1. monoclinic C2H6Hg (P21/c, #14), under 0.5 GPa pressure: r2SCAN+D3(BJ) (remark: doubtful) electron effective mass 1.22 mₑ
2. orthopyroxene MgGeO3: r2SCAN electron effective mass 0.39 mₑ
3. zinc-blende HgTe: AM05 formation energy from the elements -0.2 eV atom⁻¹; vs experiment: formation enthalpy -32.2 kJ/mol, or -0.167 eV/atom (cubic, 298 K)
4. rhombohedral BiPTe3 (R3m, #160): r2SCAN+D3(BJ) electron effective mass 0.14 mₑ
5. cubic TiPdNi4 (F-43m, #216), uniaxially strained by -1.2% along [001]: vdW-DF2 cell volume per atom 13 Å³ per atom
6. hexagonal La6CoSn2 (P-62m, #189), +1.5% equibiaxial strain in (0001): HSE06 electronic DOS in a window of about ±0.2 eV centered on the Fermi energy 1.012 states/eV per atom, E(ε) − E(0) 3.253 meV/atom, average of the two in-plane principal stresses (tension taken as positive) 1.133 GPa
7. orthorhombic Nb2WReS8 (Pmm2, #25), ordering with Pmm2 symmetry, 57% of pairs unlike: PET-OMat-S (machine-learned potential) (remark: doubtful: it includes the strain energy of another functional's geometry) configurational energy relative to the ordered Pmm2 structure containing 0% unlike pairs -101.0 meV/atom
8. tetragonal CrAl4 (I4/m, #87), AFM, alternating (110) planes: PBEsol (remark: doubtful: differences from other cells or methods may come from unequal k-meshes, smearings or other settings) net magnetization 0.1 μB per atom
9. rock-salt InN (Fm-3m), -2.4% biaxial strain in the (001) plane, other dimensions held: WC (remark: without LO-TO splitting) highest-frequency Γ mode without LO–TO splitting 356 1/cm; vs experiment: InN (F-43m): highest zone-centre phonon 457 cm⁻¹ (film, Raman scattering)
10. monoclinic In3GaSe3S (Cm, #8), +2% equibiaxial strain in (100): MACE-MPA-0+D3(BJ) (machine-learned potential) E(ε) − E(0) 6.526 meV/atom, average of the two in-plane principal stresses (tension taken as positive) 1.776 GPa
11. trigonal Ti6N6TeS2 (P-31m, #162): r2SCAN formation energy from the elements -1.5 eV atom⁻¹
12. rhombohedral LiTaO3 (R-3c, #167), [0001], [1-100] shear strain component = +6.75%: r2SCAN E(ε) − E(0) 18.30 meV/atom, shearing stress (τ) 8.142 GPa
13. tetragonal Cu2InGaTe4 (I-42m, #121): r2SCAN formation energy from the elements -0.4 eV atom⁻¹
14. MnFePd3Ni3 (C2/m): SevenNet-0 (machine-learned potential) bulk modulus K 122 GPa
15. trigonal HgZn7S7Se (P3m1, #156): r2SCAN theoretical density 4.841 g/cm^3, mean NN distance 2.351 angstrom, unit cell dimension a 3.858 angstrom, lattice parameter c 25.59 angstrom, avg. NN distance at the Hg site (4 neighbors) 2.587 angstrom
16. cubic Co2NiAl (Fm-3m, #225), uniaxially strained by -0.8% along [111]: PBEsol unit cell dimension a 5.574 angstrom, theoretical density 7.806 g/cm^3, mean NN distance 2.399 angstrom, smallest first-neighbour distance of cobalt 2.398 angstrom, longest Co bond length in the first coordination shell 2.419 angstrom, average transverse strain 0.138 %
17. tetragonal UNi2B2C (I4/mmm, #139), uniaxially strained by +2.25% along [110]: r2SCAN net magnetization 0.0 μB per atom
18. triclinic C3H5N9 (P-1, #2), under 1.5 GPa pressure: HSE06+D3 longest H bond length in the first coordination shell 1.091 angstrom, volume strain εV -8.175 %
19. tetragonal MoWO6 (P4mm, #99), -2.4% strain along the [110] axis, no transverse cell relaxation: rev-vdW-DF2 (remark: doubtful: the gap is so narrow that the bands may be inverted) harmonic mean of the directional hole effective masses 1.929 mₑ
20. tetragonal Mn3CoGa4 (P4/mmm, #123): MACE-MPA-0 (machine-learned potential) (remark: without LO-TO splitting) highest-frequency Γ mode without LO–TO splitting 214 1/cm
21. orthorhombic CaAgSb (Pnma, #62), +1% equibiaxial strain in (001): HSE06 calculated minimum direct band gap 0.816 eV, 50th-percentile optical transition energy 3.351 eV, E(ε) − E(0) 1.221 meV/atom, average of the two in-plane principal stresses (tension taken as positive) 0.857 GPa
22. PbGe3 (I-42d): PET-OMat-S (machine-learned potential) lowest optical-branch frequency at the BZ center (negative for an imaginary mode) 36.43 1/cm
23. hexagonal Kr (P63/mmc, #194): HSE06+BSE exciton binding energy (lowest direct state) 2.043 eV, first bright exciton energy EX 6.606 eV, RI at 589 nm (incl. excitons) 1.475; vs experiment: Kr (solid, Fm-3m): exciton binding energy 1.5 eV (single crystal, n=1 Frenkel exciton), refractive index 1.346 (at 546.1 nm, solid at the triple point)
24. hexagonal VSe (P63/mmc, #194), +2% equibiaxial strain in (0001): r2SCAN (remark: not the ground state) cell volume per atom 20 Å³ per atom; vs experiment: unstrained VSe (P63/mmc): volume 16.59 Å³/atom (diffraction)